Computed values

| Formula | Symmetry | System | Theory | Remark | Result | measured |
|---|---|---|---|---|---|---|
| CdSnTe₂ | #156 | - | r2SCAN+rVV10 | - | bulk elastic modulus 38 GPa | - |
| O₃SnZr | #148 | - | MS2 | - | formation energy from the elements -2.53 eV per atom | - |
| P₂Zn | #33 | - | r2SCANh | - | average volume per atom 19.7 Å³/atom | P2Zn (P41212): volume 19.99 Å³/atom (diffraction) |
| La₂MgO₄ | #57 | - | r²SCAN | - | electronic dielectric constant 4.24; frequency of the lowest-lying optic mode at the zone centre -62 cm⁻¹; maximum zone-center phonon frequency with LO-TO splitting 650 cm⁻¹ | - |
| MnNi₃Sb₃Ti₂ | #5 | - | r²SCAN | the magnetic order is undecided | largest site-resolved magnetic moment 4.09 μ_B; net magnetization 0.36 T; abs((N_↑ − N_↓)/(N_↑ + N_↓)) at E_F 2 %; energy change from FM to the most stable non-FM ordering 2 meV per magnetic atom | - |
| Ac₂BiO₂ (310) surface | #64 | - | r2SCAN+rVV10 | - | surface energy 0.94 J/m^2 | - |
| CoMnRhSi | #129 | - | phonons alone in PBEsol, with the spins held in order, at 300 K | - | resistivity due to electron-phonon scattering at 300 K 16.62 μΩ cm; phonon-limited electron mean free path at 300 K 11.7 nm | - |
| CrO₁₂Sr₄V₃ | #65 | - | r2SCAN+U | - | calculated density 5.45 g cm⁻³; E_compound − E_competing phases 23 meV/atom | - |
| CsSmHgTe3 | Cmcm | - | HSE06 with spin-orbit coupling where it matters, averaged at 300 K, over all directions | without spin-orbit coupling | average effective mass of holes with the HSE06 hybrid functional 0.43 m0 | - |
| SrLaSe2 | P4/mmm | spin-orbit: if heavy | r²SCAN | - | r2SCAN square-wire resistivity ρ (w = 8 nm, T = 300 K, any SOC correction included) 41.6 μΩ cm | - |
| LiPN2 | I-42d | - | HSE06 | - | theoretical bandgap energy 5.14 eV | - |
| Sr2IrO4 | Pbam | - | r²SCAN | - | average volume per atom 14.1 Å³/atom | Sr2IrO4 (I41/acd): volume 13.89 Å³/atom (diffraction) |
| Cu₃O₁₁Ta₃Ti | #9 | temperature: 300 | Boltzmann equation in the hybrid HSE06 | - | average lattice thermal conductivity at 300 K from the Boltzmann transport equation (HSE06) 2.06 W/mK; mean ratio of phonon linewidth to phonon frequency at 300 K from the Boltzmann equation with HSE06 force constants 3.11 %; κ_C/(κ_P + κ_C) at 300 K (phonon BTE, HSE06) 36.18 % | - |
| RbBaSnNbO6 | F-43m | - | DD-r2SCANH with spin-orbit coupling | - | DD-r2SCANH minimum direct gap minus fundamental gap 0.05 eV | - |
| HgTe3 | C2 | - | r²SCAN | - | formation energy from the elements -0.07 eV per atom | - |
| C₄HfTa₃ | #164 | - | r²SCAN | - | formation energy from the elements -0.76 eV per atom | - |
| B₁₆Os₆TiV | #187 | - | r²SCAN | - | calculated density 10.98 g cm⁻³; E_compound − E_competing phases 38 meV/atom; cohesive energy 6.89 eV per atom; Fermi-level density of states 0.22 per eV per atom | - |
| NbNdO₄ | #141 | - | the Hubbard-I limit (on PBEsol, with multiplets scaled to measurement) | - | valency of the f-element ion within the Hubbard-I approximation 3; valence-band-to-f charge-transfer energy in the Hubbard-I approximation 5.9 eV | - |
| Mg4TiN4 | P-1 | - | r2SCAN, without spin-orbit coupling, over all directions | - | m_e* 0.49 m0 | - |
| B1 HRb | - | - | an independent-particle absorption spectrum (r2SCAN, shifted to HSE06's gap) | - | theoretical optical absorption edge minus bandgap 0.00 eV; 589 nm birefringence 0.000; n(589 nm) 1.65 | - |
| CuRe₈Ti₅ | #123 | - | r²SCAN | - | calculated density 14.30 g cm⁻³; E_compound − E_competing phases 92 meV/atom; cohesive energy 6.59 eV per atom; Fermi-level density of states 0.63 per eV per atom | - |
| Ca4SbBr5 | I41/amd | temperature: 300, bands: hse06, carriers: holes, doping: 19 | r2SCAN's bands fitted to HSE06's (with spin-orbit coupling) | - | E_CBM − E_VBM of the bands used (HSE06+SOC) 2.58 eV | - |
| Hf₂O₈ScTa | #71 | - | PBE0 | - | magnetic moment per atom 0.00 μB/atom | - |
| CaCrO₇P₂ | #14 | - | r2SCAN+U | - | bulk elastic modulus 73 GPa | - |
| alpha-O₂Te | #92 | - | HSE06+D3 | - | theoretical bandgap energy 4.24 eV | optical gap 3.5 eV |
| AgCuP₄ | #14 | - | HSE06 | - | theoretical direct gap E_g^dir 1.49 eV | - |
| N₃NbSc₂ | #139 | - | r²SCAN | - | bulk elastic modulus 250 GPa | - |
| HfO₂₀Ta₆Te | #115 | - | a calculation of effective masses (r2SCAN on HSE06's structure, without spin-orbit coupling) | - | CB to CB+1 separation ΔE at the CBM k-point 1.88 eV; minimum energy spacing between the highest and second-highest valence bands near the band edge 0.04 eV; hole effective mass in the lightest direction 0.94 m0; magnitude of the exchange splitting of the valence band edge 0.00 eV; energy separation to the next band at the valence band maximum 0.09 eV | - |
| ordered Sn₀.₁₂₅Ge₀.₈₇₅B₃ (011) surface | #8 | - | r²SCAN | - | surface energy 2.03 J/m^2 | - |
| NaGeN | P63mc | - | r²SCAN | - | calculated density 4.25 g cm⁻³; E_compound − E_competing phases 82 meV/atom; cohesive energy 3.46 eV per atom | - |
| Mg₆O₈Ti | #225 | - | HSE06 | - | theoretical direct gap E_g^dir 5.51 eV | - |
| Mg4ScO5 | R-3m | - | r²SCAN | - | reflectance difference between polarizations at 555 nm 23 points | - |